Ba2GeO4 (space group I4/mmm), on the lattice of Ba2SnO4 by HSE06 → average nearest-neighbor distance ⟨d_NN⟩ 2.171 Å, mean distance between the germanium site and the 6 closest atoms 1.999 Å
Hf2SnSSe5 (space group Cm), +1% uniaxial strain along [010] by PET-OMat-S+D3(BJ) (machine-learned potential) (remark: without LO-TO splitting) → highest Γ-point phonon frequency 288 1/cm
orthorhombic copper metagermanate, biaxially strained by +1% in the (001) plane, cell otherwise fixed by vdW-DF2 (remark: not the ground state) → maximum local spin moment 0.000 μB
cubic intermetallic AgCuZnAl (space group F-43m, no. 216) by LDA → density of states within about 0.2 eV of the Fermi energy 0.174 states/eV per atom, mean magnitude of the group velocity on the Fermi surface 14.67 10⁵ m/s
rhombohedral Te2P2S (space group R-3m, no. 166), at the lattice parameters of Te2As2S by HSE06+D3 → calculated minimum direct band gap 1.095 eV
Na2CdBr4 (space group Cmmm) by PBEsol → G_H 9.05 GPa, Young's modulus E in the Hill approximation 22.69 GPa, ν_VRH 0.254, polycrystalline longitudinal sound velocity 2.646 km/s, transverse sound velocity v_t of the polycrystalline aggregate 1.520 km/s
orthorhombic W3MoSe4Te4 (space group Pmm2, no. 25) by rMGGAC → calculated band gap 1.04 eV
hexagonal intermetallic HfAgGa (space group P-6m2, no. 187) by HSE06 → density of states within about 0.2 eV of the Fermi energy 0.402 states/eV per atom, mean magnitude of the group velocity on the Fermi surface 6.040 10⁵ m/s
tetragonal Pd5ZnP (palladium zinc phosphide) (space group P4/mmm, no. 123) by r2SCAN → unit-cell edge length a 3.890 Å, cell length c 6.810 Å, calculated density 10.13 g cm⁻³, average nearest-neighbor distance ⟨d_NN⟩ 2.503 Å
Ni3S (space group Cmcm), +4.5% biaxial strain in the (001) plane, other dimensions held by r2SCAN → lowest zone-center optical phonon frequency (negative if imaginary) 56.01 1/cm
tetragonal Ca3W2As6 (calcium tungsten arsenide) (space group I4/mmm, no. 139) by PET-OMat-S (machine-learned potential) → lowest zone-center optical phonon frequency (negative if imaginary) -77.20 1/cm
CaVO3 (space group R3c), on the lattice of CaNbO3 by HSE12 → net spin moment 0.20 Bohr magnetons per atom
tetragonal strontium sulphate (space group I4_1/amd, no. 141) by PBEsol (remark: without LO-TO splitting) → highest Γ-point phonon frequency 1090 1/cm; vs observed: SrSO4 (Pnma): highest zone-centre phonon 1190 cm⁻¹ (295 K, Raman spectroscopy)
tetragonal intermetallic Hf3Ru2Co (space group P4/mmm, no. 123) by r2SCAN+rVV10 → formation energy from the elements -0.65 eV atom⁻¹
La2BiO2 (space group I4/mmm), -0.8% biaxial strain in the (001) plane by SevenNet-l3i5 (machine-learned potential) → elastic strain energy 1.014 meV per atom, ⟨σ_∥⟩ (tension positive) -0.843 GPa
tetragonal Pd5SnGe (palladium tin germanide) (space group P4/mmm, no. 123) by SCAN (remark: doubtful: it includes the strain energy of another functional's geometry) → formation energy from the elements -0.55 eV atom⁻¹
YAu2Si2 (space group I4/mmm), on the lattice of YFe2Si2 by HSE06 → calculated band gap 0.00 eV
TaCo2In (space group Fm-3m) by MACE-MPA-0 (machine-learned potential) → bulk modulus 193 GPa
rhombohedral BeZn4S5 (beryllium zinc sulfide) (space group R3m, no. 160) by HSE06 → calculated minimum direct band gap 3.737 eV
orthorhombic GeSiO4 (space group P222_1, no. 17) by AM05 → mean atomic volume 15.8 Å³/atom
tetragonal intermetallic WVIr2 (space group P4/mmm, no. 123) by PBEsol (remark: without LO-TO splitting) → highest Γ-point phonon frequency 287 1/cm
NaAgYInI6 (space group R3), +2% biaxial strain in the (0001) plane, other dimensions held by PBEsol → elastic strain energy 3.546 meV per atom, ⟨σ_∥⟩ (tension positive) 0.723 GPa
cubic barium aluminum niobate (space group Fm-3m, no. 225) by vdW-DF3-opt1 → G_H 105.7 GPa, Young's modulus E in the Hill approximation 263.3 GPa, elastic stiffness coefficient c11 273.9 GPa, elastic stiffness coefficient c12 121.6 GPa, elastic stiffness coefficient c44 131.7 GPa, ω_max(Γ) of the simulation cell 754.6 1/cm
tetragonal intermetallic Ti3Mo2Rh (space group P4/mmm, no. 123) by r2SCAN → formation energy from the elements -0.37 eV atom⁻¹
orthorhombic Sc4NS3 (space group Cmmm, no. 65), at the lattice parameters of Sc4BS3 by PBEsol → intrinsic resistivity at 300 K 40.3 μΩ cm
hexagonal Au2C (gold carbide) (space group P6_3/mmc, no. 194), at the lattice parameters of Au2B by LDA → density of states within about 0.2 eV of the Fermi energy 0.415 states/eV per atom
MgZnSe2 (space group Cm) by HSE06 → mean atomic volume 24.7 Å³/atom
trigonal Al6PAs4Sb (space group P3m1, no. 156), at the lattice parameters of Ga6PAs4Sb by PET-OMat-S (machine-learned potential) → lowest zone-center optical phonon frequency (negative if imaginary) 39.92 1/cm
rhombohedral Sr3Zn3BiAs2H3 (space group R3, no. 146), at p = 2.5 GPa by PET-OMat-S (machine-learned potential) → lowest zone-center optical phonon frequency (negative if imaginary) 66.88 1/cm
SrCu2SiAs (space group I4mm) by optB88-vdW → mean atomic volume 18.6 Å³/atom
tetragonal AgAlSiS4 (space group I-4, no. 82) by MACE-MPA-0 (machine-learned potential) → bulk modulus 41 GPa
hexagonal YCuAs (yttrium copper arsenide) (space group P6_3/mmc, no. 194) by PBEsol → formation energy from the elements -0.93 eV atom⁻¹